## NaY<sub>2</sub>AgSe<sub>4</sub> (P2/m)
r²SCAN results
electronic part of the relative permittivity (ε<sub>el</sub>): 6.57

## AcBiTe (I4/mmm)
optB86b-vdW results
density: 8.96 g/cm3
formation energy ΔE<sub>cp</sub> relative to the most competing phases: 13 meV atom⁻¹
density of states at the Fermi level: 0.17 per eV per atom

## NaNO3 (P2/c)
r²SCAN results
volume per atom: 12.6 Å³/atom
experimental value: NaNO3 (R-3c): volume 12.48 Å³/atom (293 K, diffraction)

## CaY<sub>2</sub>H<sub>4</sub>O<sub>2</sub> (Imm2)
r²SCAN results
largest principal effective mass of holes: 1.07 m_e
DOS effective mass m<sub>d</sub>* for holes: 0.81 m_e
VB1–VB2 splitting at the VBM: 1.67 eV
minimum energy spacing between the highest and second-highest valence bands near the band edge: 1.47 eV

## Y5C3H4 (R-3m)
r²SCAN results
remark: the magnetic order is undecided
net magnetic moment μ: 0.07 Bohr magnetons per atom

## RbInO<sub>2</sub> (R-3m)
a calculation of effective masses (r²SCAN on HSE06's structure, without spin-orbit coupling) results
lowest hole effective mass in any crystal direction: 2.18 m_e
largest principal effective mass of holes: 3.28 m_e
DOS effective mass m<sub>d</sub>* for holes: 11.12 m_e
VB1–VB2 splitting at the VBM: 0.06 eV
minimum energy spacing between the highest and second-highest valence bands near the band edge: 0.01 eV

## tetragonal CuI, temperature: 300, bands: hse06, doping: 19
Boltzmann transport at a constant relaxation time (r²SCAN's bands fitted to HSE06's, with spin-orbit coupling) results
n-type Seebeck coefficient S (10¹⁹ cm⁻³, 300 K, CRTA): -129 uV/K
conductivity effective mass m*<sub>c</sub> for 10¹⁹ cm⁻³ n-type doping at room temperature: 0.24 m_e
n-type complexity factor N<sub>v</sub>*K* at room temperature and n = 10¹⁹ cm⁻³: 0.9
n-type PF_max (300 K, τ = 10 fs): 1.9 μW/(cm K²)
n-type PF_max (best axis, 300 K, τ = 10 fs): 2.0 μW/(cm K²)
best-to-worst-axis S²σ ratio at room temperature, at the electron concentration that maximises the best-axis S²σ: 1.2

## PtGaGe (F-43m)
r²SCAN, for the best-conducting or the mean polarisation results
lowest plasmon energy (best-conducting or mean polarization): 15.60 eV

## D022 TaPt<sub>3</sub>
r²SCAN results
density: 20.41 g/cm3
formation energy ΔE<sub>cp</sub> relative to the most competing phases: 12 meV atom⁻¹
cohesive energy E<sub>c</sub>: 7.01 eV/atom
density of states at the Fermi level: 0.35 per eV per atom

## Dy1 N2 Th1 (#166)
r²SCAN results
enthalpy of formation: -1.83 eV/atom

## NaHgSe (C2/m)
r²SCAN results
net magnetic moment μ: 0.00 Bohr magnetons per atom

## Nb<sub>4</sub>CuBe (P4/mcc)
isotropic Eliashberg theory in r²SCAN results
superconducting transition temperature from isotropic Eliashberg theory: 2.3 K